Calculations on a (001)-oriented surface of monoclinic AlFe3Mn4 in Cm, no. 8 with DFT (r2SCAN) yield a surface energy of 2.23 J/m². Calculations on monoclinic CuLaSe2 in P2_1/c, no. 14 with derived from a search for surface states (r2SCAN) yield a share of the crystal's semilocal gap that the face keeps of 98 %. Calculations on CdZn3S4 in P-43m with r2SCAN+rVV10 yield a density of 4.39 g/cm³, an energy above competing phases of 17 meV/atom and a cohesive energy of 3.24 eV/atom. Calculations on monoclinic NaO9V4 in Pc, no. 7 with r2SCAN+U yield a calculated band gap of 0.88 eV. With DFT (r2SCAN), we obtain for tetragonal PRh3Sc in I4mm, no. 107 a net moment of 0.00 μB per atom. With DFT (r2SCAN), we obtain for WC-type CCr an energy of formation of 0.09 eV per atom. Calculations on the (11-20) surface of Hf5Sn2 in R-3m with DFT (r2SCAN) yield a work function of 4.18 eV. As measured, NaNbO2 (P63/mmc) has a volume of 11.01 Å³/atom (diffraction). Calculations on hexagonal NaNbO2 in P6_3/mmc, no. 194 with DFT (r2SCAN) yield a volume of 10.9 Å³ per atom. With hybrid DFT (HSE06), we obtain for tetragonal Al2MoO6 in P4_2/mnm, no. 136 a net moment of 0.00 μB per atom. With r2SCAN+rVV10, we obtain for cubic Al3InSb4 in P-43m, no. 215 a calculated band gap of 1.18 eV. With DFT (r2SCAN), we obtain for tetragonal N4Sc3U in I4/mmm, no. 139 a volume of 12.3 Å³ per atom. Calculations on the (101) surface of Ba2SrO3 in Immm with DFT (r2SCAN) yield a surface energy of 0.63 J/m². Calculations on the Co_i defect in monoclinic B2Ni5 in C2/c, no. 15 with DFT (PBEsol) (remark: with one Ni atom pushed out of its site) yield a binding energy of one added Co atom of -2.74 eV and a volume that one added Co atom takes up of 11.9 Å³. With DFT (r2SCAN), we obtain for Ag16Hg7RhGe8O32 in P1 an energy of formation of -0.78 eV per atom. Calculations on tetragonal Ni3Ta2 in P4/nmm, no. 129 with DFT (r2SCAN) yield a density of 13.29 g/cm³, an energy above competing phases of 23 meV/atom, a cohesive energy of 6.26 eV/atom and a states at Fermi level of 0.43 per eV per atom. Calculations on In3BiTe in P21/m with r2SCAN+rVV10 yield an energy of formation of -0.11 eV per atom.